First-principles data

Crystal & Symmetry & System & Theory & Result & observed \\
\hline
monoclinic NaLiSc₂Hf₄S₁₂ & No. 12 & - & r2SCANh & volume 22.8 Å³/atom & - \\
Ni3ZnGa2 & P6/mmm & (20-21) surface, no spin & r2SCAN & surface energy 1.62 J/m2 & - \\
BaCaSi & Pnma & - & r2SCAN+rVV10 & bulk modulus 34 GPa & - \\
tetragonal BeSiN₂ & No. 115 & - & HSE06 & computed least direct gap 4.92 eV & - \\
Cs4TeO5 & I4 & (110) surface & r2SCAN & ionization energy 2.66 eV & - \\
hexagonal K₄Mo₁₄N₂₁ & No. 174 & - & r2SCAN & formation energy -0.53 eV/atom & - \\
Ac3Cu4Ge4 & Immm & - & r2SCAN & net magnetic moment 0.00 μB/atom & - \\
Mg4MoZn5Sn6As16 & P-4 & - & r2SCAN+rVV10 & net magnetic moment 0.00 μB/atom & - \\
CsCl-type TaMo & - & - & r2SCAN & bulk modulus 242 GPa & - \\
orthorhombic Y₂CoAl & No. 62 & - & r2SCAN & formation energy -0.21 eV/atom & - \\
BaZnO2 & P3121 & - & the study of doping limits (r2SCAN, against HSE06's band edges) & p-type doping limit above the valence-band top 0.45 eV & - \\
orthorhombic RbGeCl₃ & No. 33 & - & r2SCAN+rVV10 & volume 30.0 Å³/atom & RbGeCl3 (P21/m): volume 30.86 Å³/atom (diffraction) \\
orthorhombic ZnUO₄ & No. 65 & - & r2SCAN & density 8.13 g/cm³; energy above competing phases -4 meV/atom; cohesive energy 5.76 eV/atom & - \\
orthorhombic BaCu₂P₄ & No. 70 & - & r2SCAN & formation energy -0.58 eV/atom & - \\
orthorhombic PbB₂O₄ & No. 40 & - & r2SCAN & density 6.97 g/cm³; energy above competing phases 91 meV/atom; cohesive energy 5.97 eV/atom & PbB2O4 (phase not stated): density 5.598 g/cm³ (293 K, anhydrous) \\
tetragonal Mg₉Zn₂As₄Te₅ & No. 119 & - & G0W0 with spin-orbit coupling & computed band gap 1.85 eV & - \\